Calculated properties

We ran r²SCAN on Ti2CuAl [Pmmm] (at 12 GPa) and found that its unit-cell edge length a is 2.786 angstrom, its lattice constant b is 3.857 angstrom, its lattice constant c is 10.31 angstrom, its crystal density is 5.582 g cm⁻³, its mean nearest-neighbour distance is 2.517 angstrom and its shortest Ti nearest-neighbour distance is 2.446 angstrom.
When AgAuZnSiTe4 [I-4] is calculated with GGA-PBEsol, the formation energy is -0.08 eV/atom.
We ran GW (G0W0@PBEsol) on ordered AlI0.5Br0.5 [C2/m] and found that its calculated energy band gap is 1.25 eV.
When TlCdCrCl6 [P312] is calculated with GGA-PBEsol, the conduction-band effective mass is 1.36 m_e.
We ran GGA-PBEsol on hexagonal Ni3In and found that its bulk modulus K is 175 GPa.
When La2TaNbO8 [Pnc2] (at 12 GPa) is calculated with r²SCAN, the conduction-band effective mass is 2.48 m_e.
When Sb3AsS3 [R-3m] (+0.75% biaxial strain in the (0001) plane) is calculated with r2SCAN+D3(BJ), the density of states within about 0.4 eV of the Fermi energy is 0.086 states/eV per atom, the energy relative to the unstrained structure is 0.890 meV/atom and the average of the two in-plane principal stresses (tension taken as positive) is 0.753 GPa.
We ran HSE on PtSn4 [Ccce] (+0.5% uniaxial strain along [100]) and found that its calculated energy band gap is 0.00 eV. In experiments on unstrained PtSn4 (orthorhombic PtSn4 type, Ccce), the band gap is 0 eV (metallic, no gap).
We ran PET-OMat-S (machine-learned potential) on SrZrSeO6 [P312] and found that its min. optical phonon freq. at Γ (imag. as negative) is 82.41 cm^-1.
We ran HSE03+SOC on BaIn6Pb2 [P4/mmm] and found that its density of states within about 0.2 eV of the Fermi energy is 0.454 states/eV per atom.
We ran PET-OMat-S (machine-learned potential) on SrMgLiSi2 [P42/mmc] (on the lattice of SrMgZnSi2) and found that its modulus of rigidity (Hill average) is 38.57 GPa, its VRH-averaged elastic modulus E is 91.09 GPa, its elastic stiffness constant C11 is 86.43 GPa, its elastic stiffness constant C12 is 20.20 GPa, its elastic stiffness constant C13 is 29.23 GPa and its elastic stiffness constant C33 is 101.0 GPa.
We ran MACE-MPA-0 (machine-learned potential) on SrAg4Ge3 [P4/mmm] and found that its volume is 21.5 Å3/atom.
We ran GGA-PBEsol on zirconium dodecaboride [Fm-3m] (-1% biaxial strain in the (001) plane) and found that its volume is 7.6 Å3/atom. Experimentally, unstrained ZrB12 (Fm-3m) has a volume of 7.82 Å³/atom (293 K, diffraction).
When KHSe [P21/m] is calculated with BEEF-vdW (remark: doubtful: it relaxed to a cell whose proportions differ from the given one's by over 8%), the min. optical phonon freq. at Γ (imag. as negative) is 39.74 cm^-1.
We ran GGA-PBEsol on YSc2Ga2N5 [R3m] and found that its formation energy is -1.22 eV/atom.
We ran evGW@r2SCAN on ScSF [Pmmn] and found that its calculated direct band gap is 5.496 eV.